First-principles data

Within TM, La3Fe2O3P2 in I4/mmm is found to have a DOS near EF (about ±0.2 eV) of 0.369 states/eV per atom. Hf2Ru2SiGe3 in Amm2 was studied in r²SCAN+rVV10, where its DOS near EF (about ±0.2 eV) equals 0.295 states/eV per atom. SrZnBiH in P3m1 was studied in PET-OMat-S (machine-learned potential) (remark: without LO-TO splitting), where its maximum zone-center phonon frequency (no LO-TO splitting) equals 1205 cm^-1. Fe7Ni in Pmmm (-2.25% biaxial strain in the (001) plane) was studied in r2SCAN meta-GGA, where its total magnetic moment per atom equals 2.5 μ_B/atom. Y4Ag4Se3STe4 in Pm was studied in r²SCAN+D3(BJ)-ATM, where its cell volume per atom equals 27 Å3/atom. V2MoSe6 in P1 (Cm order) was studied in rVV10, where its DOS near EF (about ±0.4 eV) equals 0.501 states/eV per atom and its total-energy difference E − E(ordered C2/m) equals 11.28 meV per atom. Experimentally, CO2 (Pa-3) has a volume of 14.82 Å³/atom (150 K, diffraction). Within HSE06+D3, carbon dioxide in Pnma (remark: doubtful: two programs disagree under rVV10) is found to have a cell volume per atom of 15 Å3/atom. IrCo8 in I4/mmm (at 4 GPa) was studied in PET-OMat-S (machine-learned potential), where its cell volume per atom equals 11 Å3/atom. Within rMS-RPBEl, SrMg5Sn2O in Cm is found to have a calculated E_gap of 0.0 eV. Within optB88-vdW, C9H5N in P-1 (+1.5% biaxial strain in the (010) plane) (remark: doubtful: the cell may not be fully relaxed) is found to have a calculated min. direct gap of 2.981 eV. Co2AgAl in P4/mmm was studied in rev-vdW-DF2, where its total magnetic moment per atom equals 0.5 μ_B/atom. Experimentally, AgAlO2 (P63/mmc) has a volume of 11.09 Å³/atom (diffraction). Within SevenNet-0 (machine-learned potential), delafossite silver aluminum oxide in R-3m is found to have a cell volume per atom of 11 Å3/atom. Within PET-MAD-S 1.6 (machine-learned potential), In4NPSb2 in P3m1 is found to have a Hill-averaged shear modulus GH of 20.30 GPa, a Young's modulus (Voigt–Reuss–Hill average) of 54.43 GPa, an elastic stiffness c11 of 77.48 GPa, an elastic stiffness c12 of 44.11 GPa, an elastic stiffness c13 of 40.27 GPa and an elastic stiffness c33 of 113.0 GPa. Within DFT-LDA, KLi2IrH6 in P-3m1 is found to have a formation energy per atom of -0.6 eV/atom. Zr4ZnCdC in P-1 was studied in SOGGA (remark: doubtful: it includes the strain energy of another functional's geometry), where its formation energy per atom equals -0.4 eV/atom. BaHfSb2O8 in P-3m1 was studied in DFT (PBEsol), where its median optical transition energy equals 7.593 eV. CrGeO3 in Pmma (spins alternating (100) planes) was studied in r²SCAN+rVV10, where its total magnetic moment per atom equals 0.0 μ_B/atom. Within DFT (PBEsol), Y3Co2Sn3 in C2/m (-2.25% biaxial strain in the (001) plane) is found to have a calculated E_gap of 0.0 eV. Within r2SCAN meta-GGA, Pd3Ni2AgIn2 in R3m is found to have a formation energy per atom of -0.2 eV/atom. Ge2H6O2Se in Cmcm was studied in SevenNet-0 (machine-learned potential) (remark: doubtful: it includes the strain energy of another functional's geometry), where its formation energy per atom equals 0.0 eV/atom. Within DFT-LDA, As4GeS8 in F-43m is found to have a directional harmonic mean hole mass ⟨1/mh*⟩⁻¹ of 0.606 m0 and a median optical transition energy of 3.452 eV. GaB2N2P in Fmm2 was studied in HSE06 hybrid DFT, where its calculated E_gap equals 2.1 eV. Within PET-MAD-S 1.6 (machine-learned potential), Rb2TaNbO6 in Imm2 is found to have a cell volume per atom of 14 Å3/atom. Ta2Ni2GeSi in Pmc21 was studied in vdW-DF2, where its formation energy per atom equals -0.3 eV/atom.